In experiments on CuFeO2 (R-3m), the highest zone-centre phonon is 692 cm⁻¹ (delafossite 3R rhombohedral, single crystal, 300 K, polarized micro-Raman). r²SCAN+U gives rhombohedral CuFeO2 (remark: without LO-TO splitting) a maximum zone-center phonon frequency (no LO-TO splitting) of 687 cm^-1.